We ran PET-OMat-S (machine-learned potential) on Y4Co4SiGe3 (I4mm) and found that its compression modulus is 87 GPa.

When Fe<sub>2</sub>LiSiP (I4mm) is calculated with SevenNet-l3i5 (machine-learned potential), the compression modulus is 153 GPa.

When ordered Sb<sub>0.5</sub>As<sub>0.5</sub>Bi<sub>3</sub> (R3m) is calculated with PBEsol, the compression modulus is 39 GPa.

We ran PBEsol on Rh3Ag2Sb (P-3m1) and found that its compression modulus is 189 GPa.

When MgZnCdHgSe4 (I-4) is calculated with PET-OMat-S (machine-learned potential), the compression modulus is 46 GPa.

When SnMg<sub>4</sub>GeO<sub>8</sub> (F-43m) is calculated with rigid-ion Morse (force field), the compression modulus is 152 GPa.

We ran PBEsol on Cu<sub>3</sub>AgNi (Imm2) and found that its compression modulus is 163 GPa.

We ran SevenNet-l3i5 (machine-learned potential) on Hf2TaAlC4 (Pmmm) and found that its compression modulus is 238 GPa.

When ScBr<sub>2</sub>I (Cmcm) is calculated with r2SCAN, the compression modulus is 11 GPa.

When AlGa<sub>3</sub>P<sub>3</sub>N (Amm2) is calculated with PET-OMAD-S (machine-learned potential), the compression modulus is 94 GPa.

When SrBa<sub>2</sub>Si<sub>6</sub> (R-3) is calculated with LDA, the compression modulus is 61 GPa.

When Ta5VSn6 (C2/m) is calculated with PBEsol, the compression modulus is 130 GPa.

When RhVGe (F-43m) is calculated with r2SCAN, the compression modulus is 187 GPa.

When Sc6Co3In2Ga (Cmmm) is calculated with r2SCAN (remark: doubtful), the compression modulus is 87 GPa.

We ran PBEsol on NaLiAu2F8 (C2/m) and found that its compression modulus is 28 GPa.

When Ga<sub>2</sub>AgCuBr<sub>8</sub> (C2) is calculated with HSE06, the compression modulus is 6 GPa.

When Rh<sub>4</sub>Ti<sub>2</sub>SiGe (Cmmm) is calculated with HISS, the compression modulus is 254 GPa.

We ran PBEsol on BaKSb (P6<sub>3</sub>/mmc) and found that its compression modulus is 25 GPa.

We ran PBEsol on Ta<sub>2</sub>ZrNbSi<sub>2</sub> (Fmm2) and found that its compression modulus is 195 GPa.

We ran PET-OMAD-S (machine-learned potential) on AlGa<sub>2</sub>IrSc<sub>3</sub>Ge<sub>2</sub> (Amm2) and found that its compression modulus is 104 GPa.

When Pd4Pt4Ag (I4/mmm) is calculated with EAM (force field), the compression modulus is 232 GPa.

We ran PBEsol on Au<sub>2</sub>Na<sub>3</sub>I (P4/mmm) and found that its compression modulus is 24 GPa.

When Al<sub>3</sub>In<sub>2</sub>N<sub>4</sub>Sb (R3m) is calculated with SevenNet-l3i5 (machine-learned potential) (remark: doubtful: it relaxed to a cell whose proportions differ from the given one's by over 8%), the compression modulus is 96 GPa.

When NbN (hexagonal epsilon, P63/mmc) at ambient pressure is measured, the bulk modulus is 373 GPa (ceramic, 300 K, ultrasonic measurements). When WC-type niobium(III) nitride (P-6m2) (5 GPa) is calculated with r2SCAN, the compression modulus is 353 GPa.

We ran PBEsol on B<sub>2</sub>Ga<sub>2</sub>Al<sub>3</sub>P<sub>7</sub> (R3m) and found that its compression modulus is 97 GPa.

When CdHg6S7 (R3m) is calculated with PBEsol, the compression modulus is 60 GPa.

We ran PBEsol on SnBaLi<sub>2</sub>Te<sub>2</sub>Se<sub>2</sub> (Fmm2) and found that its compression modulus is 28 GPa.

We ran MACE-MPA-0 (machine-learned potential) on Ba3SiSe2S2O (Cm) and found that its compression modulus is 32 GPa.

When PbSnCa<sub>4</sub>Te<sub>6</sub> (C2/m) is calculated with PET-OMAD-S (machine-learned potential), the compression modulus is 39 GPa.

We ran SevenNet-l3i5+D3(BJ) (machine-learned potential) on KRbCdZn2Se4 (Cm) and found that its compression modulus is 30 GPa.

When Ag<sub>4</sub>Mg<sub>2</sub>Ba (I4/mmm) is calculated with PBEsol, the compression modulus is 56 GPa.

When CuIr (R-3m) is calculated with PBEsol, the compression modulus is 273 GPa.